First-principles data

DFT (PBEsol) run on orthorhombic SrNiGe2 [Cmcm], (010) plane strained biaxially by +1.2% finished: cell volume per atom = 19.5 Å^3/atom
v2-sregTM run on orthorhombic Rh3Zn [Imm2], (100) plane strained biaxially by -1.5% finished: DOS near E_F (about ±0.2 eV) = 0.685 states/eV per atom, mean Fermi speed = 4.258 10⁵ m/s
DFT (r2SCAN) run on orthorhombic WCuAl [Imma] finished: cell volume per atom = 13.3 Å^3/atom
PET-OMat-S (machine-learned potential) run on SnCdSSe [Pmmn] finished: E_form = -0.45 eV atom⁻¹
DFT (PBEsol) run on triclinic ordered LiAl0.5Ga0.5SeTe [P1] (remark: doubtful) finished: directionally averaged hole effective mass (harmonic mean) = 0.720 m_e
SCAN run on PdAuAg2Si6 [P2] finished: DOS near E_F (about ±0.2 eV) = 0.314 states/eV per atom
optPBE-vdW run on monoclinic Ni2Fe [P2/m] finished: magnetization M = 1.27 μB per atom [experiment: Ni2Fe (alloy, Fm-3m): saturation moment per atom 1.444 μB (2 K, SQUID)]
DFT (r2SCAN) run on tetragonal Cr8Al [I4/mmm], uniaxial strain ∥ [001]: +1% finished: mean transverse normal strain = -0.225 %
TM run on orthorhombic Ag2HgSnS2Se2 [Amm2] (remark: doubtful: the cells may differ in a second way, such as a distortion that only some of them made, so their differences needn't come from the stated change) finished: cell volume per atom = 25.5 Å^3/atom
DFT (r2SCAN) run on monoclinic Au2Zn2F7 [C2/m] (remark: doubtful: the average over energy may be far from the value at the Fermi level itself, and can even change the other way) finished: DOS near E_F (about ±0.4 eV) = 0.253 states/eV per atom
DFT (PBEsol) run on monoclinic Mg2Ru3O8 [C2/m] (remark: doubtful: two programs disagree under PBEsol) finished: DOS near E_F (about ±0.4 eV) = 0.569 states/eV per atom, spin polarization ratio near the Fermi energy = -27.81 %, maximum local spin moment = 1.059 μB
DFT (PBEsol) run on In2Ga2SeTe3 [R3m], -3.6% biaxial strain in the (0001) plane finished: theoretical band-gap energy = 0.00 eV